Simulation summary

Experimentally, unstrained ZnCO3 (R-3c) has a static permittivity of 9.58 (powder, coaxial line at 900 MHz). DFT (r2SCAN) gives calcite-type ZnCO₃ (under biaxial strain of -0.8% in the (0001) plane) a static dielectric constant of 9.4.
DFT (PBE) gives Al₂Ga₃In₃Sb₈ (P3m1) a volume of 32.5 Å³/atom.
SevenNet-l3i5 (machine-learned potential) gives MgNiZn (Imma) (-1.5% uniaxial strain along [100]) an energy relative to the unstrained cell of 1.046 meV/atom and a uniaxial stress, positive in tension of -1.547 GPa.
WC gives a two-dimensional crystal of GeS (uniaxial strain ε_yy = +1.6%, y in-plane and ⊥ shortest lattice vector) a hole mass (harmonic mean over directions) of 0.206 m_e.
AM05 gives Sn₂Cu₉Au (P3m1) (remark: doubtful) a density of states within about 0.4 eV of the Fermi level of 0.322 states/eV per atom.
As measured, PtMnSb (F-43m) has a saturation moment per atom of 1.32 μB (C1b). AM05 predicts that half-Heusler PtMnSb has a magnetic moment of 1.34 μB/atom.
DFT (PBE) gives Ni₅Pt (P2/m) ([010] axis strained uniaxially by +0.75%) a magnetic moment of 0.59 μB/atom.
DFT (r2SCAN) predicts that HfZr2Nb2N5 (R3m) has a formation energy of -1.61 eV/atom.
DFT (LDA) gives GeSi₃ (R3m) (under biaxial strain of +1% in the (0001) plane) a volume of 20.4 Å³/atom.
DFT (PBE) gives AlCuAuLi (F-43m) a density of states within about 0.2 eV of the Fermi level of 0.259 states/eV per atom and a mean Fermi velocity of 11.83 10⁵ m/s.
DFT (LDA) gives TiZrSi₂ (Pmc2₁) ([001] axis strained uniaxially by -1%) a density of states within about 0.2 eV of the Fermi level of 0.306 states/eV per atom.
PBE+D3(BJ) gives 9R Li (R-3m) a density of states within about 0.4 eV of the Fermi level of 0.473 states/eV per atom.
vdW-DF-cx predicts that Ge4Se3Te (Pm) (-2% biaxial strain in the (001) plane) (remark: doubtful: the gap is so narrow that the bands may be crossed or inverted) has a theoretical band gap of 0.08 eV.
DFT (LDA) predicts that Ge8S3Se4Te (Pm) has a hole mass (harmonic mean over directions) of 0.456 m_e.
r²SCAN+D3(BJ)-ATM gives NbHfSr₂O₆ (P4/mmm) a volume of 13.5 Å³/atom.
PET-OMat-S (machine-learned potential) gives Zn₂La (P6/mmm) (shear strain of +0.75% between the [1-100] and [0001] directions) a lowest optical phonon at the zone centre (negative if imaginary) of 110.3 cm⁻¹.
DFT (PBEsol) predicts that VRuO₄ (P2₁/c) (under biaxial strain of -1% in the (001) plane) has a volume of 9.0 Å³/atom.
PET-OMat-S (machine-learned potential) predicts that PdLiMg₂ (Fm-3m) has a volume of 17.1 Å³/atom.
MACE-MPA-0 (machine-learned potential) predicts that Mo3Ni (Pm-3m) has a shear modulus (Hill average) of 59.53 GPa, a Young's modulus (Hill average) of 165.7 GPa, an elastic constant C11 of 302.3 GPa, an elastic constant C12 of 230.5 GPa, an elastic constant C44 of 83.57 GPa and a Poisson's ratio (Hill average) of 0.392.
GFN1-xTB (tight binding) gives In5GaN6 (Pmm2) (+3% biaxial strain in the (001) plane) an energy relative to the unstrained cell of 9.639 meV/atom and a mean in-plane stress, positive in tension of 3.088 GPa.
DFT (PBE) predicts that TiSiC₂ (Cm) (at 2 GPa) has a volume of 11.7 Å³/atom.
DFT (PBEsol) predicts that NbTaCs₂O₆ (P4/mmm) has a formation energy of -2.46 eV/atom.
PBE+U gives MnCaNaF₆ (C2/c) a lattice constant a of 5.632 Å, a lattice constant b of 9.413 Å, a lattice constant c of 9.654 Å and a β of the conventional cell of 91.60 °.
Experimentally, ZnGeP2 (I-42d) has a volume of 20.05 Å³/atom (diffraction). DFT (r2SCAN) predicts that chalcopyrite ZnGeP₂ (I-42d) has a volume of 19.9 Å³/atom.